Computed values

Ca₇H₁₂F₂ [#12] by r2SCAN meta-GGA => bulk elastic modulus 51 GPa
ilmenite-type potassium metaantimonate by DD-r2SCANH with spin-orbit coupling => DD-r2SCANH minimum direct gap minus fundamental gap 0.18 eV
C14 HfAl2 [P63/mmc] by DFT (PBEsol) => shear elastic modulus 94 GPa, Young's modulus (Y) 226 GPa
PbGe₁₂Si₁₁O₄₆(O₂) [#1] by r2SCAN meta-GGA => D_calc 3.69 g/cm³, ΔE vs. competing phases 110 meV atom⁻¹, cohesive energy (E_coh) 5.48 eV/atom
Mg2As2O7 [C2/c] by r2SCAN meta-GGA => bulk elastic modulus 111 GPa
Be₉Zn₃As₄Te₆ [#21], gap: HSE06, wavelength: 589, thickness: 500 by r2SCAN with independent particles and HSE06's gap, where absorption reaches 1 per μm (remark: 0.56 eV above the gap) => absorption onset (α = 1 μm⁻¹) 2.00 eV
Ba2HoGaSe5 [P-1] by HSE06 hybrid DFT (remark: 4f levels left out) => computed VBM–CBM gap 2.5 eV
V2O3 [P2/c] by r2SCAN meta-GGA => V/N 10 A^3/atom; vs experiment: V2O3 (R-3c): volume 9.91 Å³/atom (diffraction)
LiBiSeI₂ [#158] by r2SCAN+rVV10 => V/N 34 A^3/atom
gold [#63] by r2SCAN+D4 => D_calc 18.60 g/cm³, density of states at the Fermi energy 0.279 per eV per atom; vs experiment: Au (native gold, Fm-3m): density 19.3 g/cm³
K₂CuH₃ [#14] by r2SCAN meta-GGA => D_calc 2.17 g/cm³, cohesive energy (E_coh) 2.29 eV/atom
Ba₂InAlO₅ [#130] by HSE06 hybrid DFT => E_form -2.4 eV/atom
KCa₂Y₂ZrSb₂Te₂Br [#129] by DFT-LDA => V/N 28 A^3/atom
CuAlSi₂N₄ [#82] by r2SCAN meta-GGA => D_calc 4.29 g/cm³, ΔE vs. competing phases 86 meV atom⁻¹, cohesive energy (E_coh) 5.57 eV/atom
CdSe [P63/mmc] by HSE06 hybrid DFT => computed VBM–CBM gap 1.1 eV; vs experiment: CdSe (P63mc): band gap 1.7 eV (bulk)
Na₃Bi₂SbSe₆ [#12] by r2SCAN meta-GGA => high-frequency dielectric constant ε∞ (r2SCAN) 9.72
KTlZn2(BO3)2 [P-1] by HSE06 hybrid DFT => computed Eg (direct) 4.26 eV
Hf7OsO16 [P1] by r2SCAN meta-GGA => ΔE vs. competing phases 93 meV atom⁻¹
Pb₂TeO₅ [#15] by r2SCAN+rVV10 => V/N 15 A^3/atom; vs experiment: volume 14.66 Å³/atom (diffraction)
Ti₄Re₃Pd [#123] by r2SCAN meta-GGA => net magnetization 0.0 Bohr magnetons per atom
thallium bismuth sulfide [#166] by HSE06 with spin-orbit coupling => minimum direct gap minus fundamental gap from HSE06 with spin-orbit coupling 0.00 eV, SOC-induced band gap narrowing (HSE06) 0.56 eV
ZnBeTe₂(331) surface [#65] by r2SCAN meta-GGA => surface energy γ 0.3 J/m²
AgCu2SbSe4 [I-42m] by r2SCAN+rVV10, with faces that a learned potential relaxed and DFT didn't => 5 nm particle formation energy from slabs optimized with a machine learning potential rather than DFT -0.100 eV/atom
Tm₃Pd₂In₃ [#189] by r2SCAN meta-GGA => E_form -0.8 eV/atom